Q: What does LDA give for rhombohedral MgS (space group R3m, #160) (at the lattice parameters of MgSe)?
A: The theoretical E_g^dir is 2.676 eV.

Q: What does HSE06 give for rhombohedral MgB2GeO6 (space group R-3, #148) (+1.5% (11-20) biaxial strain)?
A: The theoretical E_g^dir is 6.498 eV.

Task: estimate the rVV10 result for monoclinic Pt2Si2S3O3 (space group Cm, #8).
Answer: volume per atom 16.9 Å³/atom

Task: estimate the PBEsol result for trigonal Ga2BaSi2 (space group P-3m1, #164) (at the lattice parameters of BaAl2Si2).
Answer: out-of-plane (c-axis) ρλ product 50.13 10⁻¹⁶ Ω m²

Q: What does PBEsol give for BaZrPt (space group P4/nmm)?
A: The average DOS within approximately ±0.2 eV of the Fermi level is 0.940 states/eV per atom, the Hill shear modulus is 21.30 GPa, the E_Hill is 56.89 GPa, the c11 is 109.5 GPa, the c12 is 45.37 GPa and the c13 is 38.63 GPa.

Task: estimate the PET-OMat-S (machine-learned potential) result for orthorhombic HgZn2CdSTe3 (space group Amm2, #38).
Answer: bulk modulus K 41 GPa

Q: What does PBEsol give for hexagonal AgYSi (space group P63mc, #186) (remark: doubtful)?
A: The phonon-limited basal-plane resistivity at room temperature is 28.61 μΩ cm, the 300 K lattice-scattering resistivity along c is 94.60 μΩ cm, the electron-phonon coupling strength λ is 0.117 and the 300 K electron mean free path is 21.86 nm.

Q: What does PBEsol give for CaAlYZn (space group P4mm)?
A: The average DOS within approximately ±0.2 eV of the Fermi level is 0.592 states/eV per atom, the mean Fermi speed is 3.711 10⁵ m/s, the Hill shear modulus is 31.61 GPa, the E_Hill is 78.34 GPa, the c11 is 72.72 GPa and the c12 is 34.41 GPa.

Task: estimate the GAM result for delta-SnAu (-0.5% [0001] uniaxial strain).
Answer: average DOS within approximately ±0.2 eV of the Fermi level 0.381 states/eV per atom, mean Fermi speed 10.74 10⁵ m/s, strain energy per atom 0.156 meV per atom and σ (uniaxial, tension positive) -0.352 GPa

Task: estimate the MS-PBEl result for tetragonal NiRhSc2 (space group P4/mmm, #123).
Answer: volume per atom 16.4 Å³/atom

Q: What does SCAN give for tetragonal Cs2RbTeF (space group P4/mmm, #123)?
A: The theoretical band gap E_g is 2.36 eV.

Q: What does PBEsol give for orthorhombic ThCa2Te2S2 (space group Cmmm, #65)?
A: The electron effective mass m* is 0.27 m0.

Q: What does SevenNet-l3i5 (machine-learned potential) give for tetragonal AlGa2InSb4 (space group P-42m, #111) ((001) in-plane biaxial strain of +2%, no out-of-plane cell relaxation)?
A: The strain energy per atom is 5.733 meV per atom and the ⟨σ_∥⟩ (tension positive) is 1.405 GPa.

Q: What does PBEsol give for monoclinic Cd3MgSeTe2S (space group Pm, #6)?
A: The formation enthalpy is -0.58 eV atom⁻¹.

Q: What does HSE06 give for cubic LaOH (space group F-43m, #216)?
A: The formation enthalpy is -2.31 eV atom⁻¹.

Q: What does HSE06 give for monoclinic In4Tl2KRbTe4 (space group C2/m, #12) (at the lattice parameters of RbKTl2Au4Te4)?
A: The theoretical E_g^dir is 0.388 eV.

Task: estimate the HSE06 result for orthorhombic MoHf5 (space group Cmmm, #65) (at the lattice parameters of Ta5Mo).
Answer: average DOS within approximately ±0.2 eV of the Fermi level 0.790 states/eV per atom

Q: What does r2SCAN give for monoclinic Rb4Fr2I5Br (space group C2/m, #12)?
A: The ε_∞ (isotropic average) is 2.646 and the long-wavelength index of refraction (isotropic average) is 1.627.

Task: estimate the HSE06+D3 result for triclinic HHgCl3 (space group P-1, #2).
Answer: maximum distance from Cl to its first-shell neighbors 2.378 Å

Q: What does r2SCAN give for monoclinic Au3NaK2C6 (space group C2/m, #12)?
A: The ε_∞ (isotropic average) is 4.137 and the long-wavelength index of refraction (isotropic average) is 2.034.

Task: estimate the r2SCAN+D3(BJ) result for SrBi2Sc2O7 (space group R32) (remark: without LO-TO splitting).
Answer: highest Γ-point phonon frequency 790 cm⁻¹

Task: estimate the r2SCAN result for IrCu8 (space group I4/mmm) (-1.5% uniaxial strain along [110]).
Answer: average DOS within approximately ±0.2 eV of the Fermi level 0.423 states/eV per atom, strain energy per atom 0.609 meV per atom and σ (uniaxial, tension positive) -1.049 GPa

Task: estimate the optB88-vdW result for IrGe (space group P213).
Answer: formation enthalpy 0.04 eV atom⁻¹
In experiments on IrGe (Pnma), the formation enthalpy is -66.21 kJ/mol, or -0.3431 eV/atom (direct synthesis calorimetry).

Q: What does r2SCAN give for SnSiO4 (space group Cmmm) (+3% biaxial strain in the (010) plane)?
A: The cell parameter a is 6.442 Å, the length of lattice vector b is 6.386 Å, the c is 3.039 Å, the ρ_calc is 5.600 g/cm^3, the average nearest-neighbor distance is 1.879 Å and the minimum first-shell distance around Si is 1.808 Å.